Simulation summary

barium gadolinium chloride (Ba2GdCl7) in P2_1/c was studied in r2SCAN+rVV10, where its calculated E_gap equals 3.86 eV.
Bi3CaO4Te2 in Amm2 was studied in r²SCAN, where its calculated E_gap equals 0.00 eV.
potassium borohydride in P4_2/nmc was studied in an optimally tuned hybrid, where its calculated E_gap equals 10.02 eV.
Within HSE06, barium antimonate in P-31m is found to have a calculated E_gap of 4.93 eV.
titanium dioxide in Pmmn was studied in r²SCAN, where its calculated E_gap equals 3.48 eV. When TiO2 (anatase, I41/amd) is measured, the band gap is 3.2 eV (bulk value).
sodium oxide in P4/nmm (start: HSE06) was studied in GW (G0W0@HSE06), where its calculated E_gap equals 4.85 eV.
Within r²SCAN, AgP4Br in P2_1 is found to have a calculated E_gap of 0.64 eV.
rubidium sodium zirconium fluoride (RbNaZrF6) in F-43m was studied in r2SCAN0, where its calculated E_gap equals 10.69 eV.
Be(BF4)2 in Cc was studied in r²SCAN, where its calculated E_gap equals 9.41 eV.
Within HSE06, zirconium niobium oxide (Zr3NbO8) in I-42m is found to have a calculated E_gap of 1.56 eV.
cesium pertechnetate in Pnma was studied in an optimally tuned hybrid with spin-orbit coupling, where its calculated E_gap equals 6.50 eV.
sodium manganese nitride (Na2MnN2) in P-3m1 was studied in r2SCAN+rVV10, where its calculated E_gap equals 0.00 eV.
yttrium nickel boride (YNi4B) in P6/mmm was studied in PBEsol, where its calculated E_gap equals 0.00 eV. In the lab, YNi4B (P6/mmm) shows a band gap of 0 eV (a metal, no gap).
Within HSE06, Sn3Ir2Te3 in R-3 is found to have a calculated E_gap of 0.59 eV.
cesium sodium holmium iodide (Cs2NaHoI6) in I4/m was studied in HSE06 (remark: 4f levels left out), where its calculated E_gap equals 4.47 eV.
Within HSEsol, CsCdAs in P4/nmm is found to have a calculated E_gap of 0.75 eV.